First-principles data

According to r2SCAN+rVV10, Ag$_3$SbSe$_2$S$_2$ (100) (space group C2) has an ionization potential of 5.77 eV.
According to r2SCAN+rVV10, Sr$_2$TlCl$_5$ (100) (space group P2$_1$/c) has a surface energy of 0.38 J/m2.
According to r2SCAN meta-GGA, CoSbAs (100) (space group P2$_1$/c) (remark: on (100), next to Co and Sb) has a barrier to splitting gaseous H2 in r2SCAN of 0.12 eV, a barrier to splitting adsorbed H2 in r2SCAN of 0.45 eV, a transition-state energy for splitting H2 in r2SCAN of 0.12 eV and an energy of H2's fragments side by side in r2SCAN of 0.09 eV.
According to vdW-DF-cx, Rh$_2$Rb$_3$I$_9$ (space group R3m) has a density of 5.10 g/cm³ and an energy above competing phases of 32 meV/atom.
According to r2SCAN meta-GGA, LuGdCaO$_4$ (space group Imma) has a volume of 15.7 Å³/atom.
At the a learned potential, on a structure that the potential relaxed and DFT didn't level, MgZr2TiN4 (space group P4/mmm) shows a volume by a learned potential, on a structure that it relaxed and DFT didn't of 10.92 Å³ per atom, a formation energy by a learned potential, on a structure that it relaxed and DFT didn't of -1.680 eV per atom and an energy above rivals by a learned potential, on a structure that it relaxed and DFT didn't of 42 meV per atom.
At the r2SCAN+U level, La16CuNi7O32 (space group P-1) (element: O) shows an energy of a vacancy of O in a face of 3.18 eV.
According to r2SCAN+rVV10, Sm$_3$AsS$_3$ (space group R3c) has a shear modulus of 49 GPa and a Young's modulus of 122 GPa.
At the r2SCAN meta-GGA level, AlCoThH$_2$ (space group P6$_3$/mmc) shows a bulk modulus of 115 GPa.
At the r2SCAN+U+rVV10 level, CuO (cupric oxide) (space group P$\bar{1}$) shows a shear modulus of 47 GPa and a Young's modulus of 126 GPa. In the lab, CuO (C2/c) shows a shear modulus of 47 GPa (polycrystal, measured elastic data extrapolated to full density) and a Young's modulus of 125 GPa (polycrystal, measured elastic data extrapolated to full density).
According to HSE06 hybrid DFT, RbAuO$_4$H$_4$ (space group I222) has a computed least direct gap of 4.54 eV.
At the r2SCAN meta-GGA level, Mo$_2$RbO$_4$ (space group C2/c) shows a bulk modulus of 103 GPa.